GaV4S8 (F-43m, #216) by SCAN => lattice constant a 9.682 angstrom [experiment: a = 9.665 Å (295 K, synchrotron powder X-ray diffraction)]
half-Heusler NbFeSb by r²SCANh => lattice constant a 5.899 angstrom [experiment: a = 5.953 Å (polycrystal, X-ray diffraction)]
cubic Mg2Sn by OFR2 => lattice constant a 6.699 angstrom [experiment: a = 6.76 Å (cF12)]
Co2MnGe (Fm-3m, #225) by r²SCANh => lattice constant a 5.684 angstrom [experiment: a = 5.743 Å (L2_1 Heusler, bulk)]
Eu3Fe5O12 (Ia-3d, #230) by PBE+D3 => lattice constant a 12.453 angstrom [experiment: a = 12.498 Å (garnet)]
melilite-type Sr2CdGe2OS6 by rVV10 => lattice constant a 9.723 angstrom, c lattice constant 6.255 angstrom [experiment: a = 9.592 Å (tetragonal)]
GdFeO3 (Pnma, #62) by r²SCAN+D4 => lattice constant a 5.605 angstrom, b 7.640 angstrom, c lattice constant 5.321 angstrom [experiment: a = 5.596, b = 7.656, c = 5.335 Å (powder XRD, on the paper's own axes)]
CsBa2SnS4Cl (P21/c) by vdW-DF3-opt2 => lattice constant a 9.969 angstrom, b 8.818 angstrom, c lattice constant 12.464 angstrom, lattice parameter β 90.78 °
BiTeCl (P6_3mc, #186) by r²SCAN+rVV10 => lattice constant a 4.257 angstrom, c lattice constant 12.628 angstrom [experiment: a = 4.245, c = 12.399 Å (hexagonal layered low-pressure phase, single crystal, single-crystal XRD)]
LaPt (Cmcm) by optB88-vdW => lattice constant a 3.978 angstrom, b 11.192 angstrom, c lattice constant 4.573 angstrom [experiment: a = 3.974, b = 11.037, c = 4.558 Å (on the paper's own axes)]
defect chalcopyrite ZnGa2Se4 by r²SCAN0 => lattice constant a 5.558 angstrom, c lattice constant 10.878 angstrom [experiment: a = 5.496, c = 10.99 Å (defect chalcopyrite, 298 K, structure assignment uncertain)]
ZrAu2 (I4/mmm, #139) by r²SCAN+rVV10 => lattice constant a 3.554 angstrom, c lattice constant 8.794 angstrom [experiment: a = 3.544, c = 8.732 Å (MoSi2 type)]